Computed values

crystal & symmetry & system & theory & remark & result & experiment \\
\hline
CdRbCl$_2$Br & P4/mmm & - & DFT (PBEsol) & - & hole effective mass (harmonic mean over directions) 0.506 m_0; VRH shear modulus G 13.96 GPa; Young's modulus E in the Hill approximation 36.76 GPa; elastic stiffness coefficient c$_{11}$ 62.92 GPa; elastic stiffness coefficient c$_{12}$ 20.90 GPa & - \\
Al$_5$FeMn$_2$ & Amm2 & - & PBEsol+DMFT & - & largest screened d-shell local moment in the paramagnetic phase 2.287 μB; largest unscreened (instantaneous) d-shell local moment 2.755 μB & - \\
Ca3PdGa3Sn2 & P-62m & - & PBEsol+DMFT & - & largest screened d-shell local moment in the paramagnetic phase 0.000 μB; largest unscreened (instantaneous) d-shell local moment 0.680 μB; quasiparticle mass renormalization 1.002 & - \\
TiMo3 & Immm & - & DFT (r2SCAN) & - & density of electronic states g(E) within roughly 0.2 eV on either side of the Fermi level 0.623 states/eV per atom; average v$_F$ 5.266 10⁵ m/s & - \\
AgAu$_8$ & I4/mmm & -1% [110] uniaxial strain & EAM (force field) & - & strain energy E$_s$ 0.362 meV atom⁻¹; uniaxial stress σ (positive in tension) -0.620 GPa & - \\
CdSr$_2$BaTe$_4$ & P2/m & - & MACE-MPA-0 (machine-learned potential) & - & formation energy from the elements -1.34 eV/atom & - \\
ordered Hf$_{0.2}$Ti$_{0.8}$Se$_2$ & P$\bar{3}$m1 & - & rev-vdW-DF2 & - & calculated E$_g$ 0.00 eV & - \\
Sn$_4$AuNi$_2$ & R$\bar{3}$m & biaxially strained by +3.6% in the (11$\bar{2}$0) plane & DFT (LDA) & - & density of electronic states g(E) within roughly 0.2 eV on either side of the Fermi level 0.417 states/eV per atom & - \\
La4Al2O & I4/mmm & - & DFT (PBEsol) & - & lowest ω$_{opt}$(Γ) (< 0 if imaginary) 55.39 cm-1 & - \\
Cd$_4$Pb$_6$Se$_4$TeS$_5$ & Pm & - & PET-MAD-S 1.6 (machine-learned potential) & - & formation energy from the elements -0.65 eV/atom & - \\
CrLaC$_2$ & Amm2 & external pressure of 8 GPa & PBEsol+DMFT & - & largest screened d-shell local moment in the paramagnetic phase 0.864 μB; largest unscreened (instantaneous) d-shell local moment 2.130 μB; quasiparticle mass renormalization 1.768 & - \\
Pt$_8$VNb$_3$ & Immm & - & hybrid DFT (HSE06) & - & calculated E$_g$ 0.00 eV & - \\
87R-SiC & - & biaxially strained by +1.6% in the (0001) plane & DFT (PBEsol) & doubtful: the result may have an error that comes from the set-up or the analysis & hole effective mass (harmonic mean over directions) 0.591 m_0 & unstrained SiC (4H, P63mc): hole mass = 1 m_e (density-of-states) \\
Cs2LiCrH6 & P-3m1 & - & PBEsol+SOC & - & net magnetization 0.30 μB/atom & - \\
cubic Hf$_3$N$_4$ & - & biaxially strained by -3% in the (110) plane & PET-MAD-S 1.6 (machine-learned potential) & - & V/N 10.6 Å³ per atom & unstrained Hf3N4 (I-43d): volume = 10.75 Å³/atom (diffraction) \\
YYbLi$_2$F$_8$ & I$\bar{4}$ & - & SevenNet-0 (machine-learned potential) & - & lowest ω$_{opt}$(Γ) (< 0 if imaginary) 92.13 cm-1 & - \\
CoFeMn$_2$C$_4$ & I$\bar{4}$ & uniaxially strained by -3.6% along [001], zero transverse strain & SOGGA & - & net magnetization 0.13 μB/atom & - \\
Si$_2$BiO$_3$ & Cmcm & - & DFT (LDA) & - & V/N 17.5 Å³ per atom & - \\
anti-K2NiF4-type Ca$_4$As$_2$O & - & biaxially strained by +1.5% in the (100) plane & DD-r2SCANH & - & calculated E$_g$^dir 2.411 eV & - \\
C$_7$H$_9$NO$_2$S & P1 & biaxially strained by +1.5% in the (100) plane & SevenNet-0+D3(BJ) (machine-learned potential) & - & V/N 9.3 Å³ per atom & unstrained C7H9NO2S (P1): volume = 10.14 Å³/atom (295 K, diffraction) \\
Au2 Cu1 Pb1 Te4 & #121 & - & DFT (r2SCAN) & - & density of electronic states g(E) within roughly 0.2 eV on either side of the Fermi level 0.489 states/eV per atom & - \\
Al$_{12}$W$_2$NbTi & Pmmm & - & SCAN & - & density of electronic states g(E) within roughly 0.4 eV on either side of the Fermi level 0.317 states/eV per atom & - \\
Ti$_2$WS$_6$ & P$\bar{6}$m2 & - & r2SCAN+D3(BJ) & - & density of electronic states g(E) within roughly 0.2 eV on either side of the Fermi level 0.284 states/eV per atom & - \\
Ba2SrHf3O9 & Cmmm & - & DFT (PBEsol) & - & D$_{calc}$ 8.189 g cm⁻³; nearest-neighbor distance averaged over all atoms 2.230 Å; a-axis length 5.842 Å; cell parameter along the b axis 17.51 Å; cell length c 4.129 Å; average of the 6 shortest interatomic distances from the Hf site 2.065 Å & - \\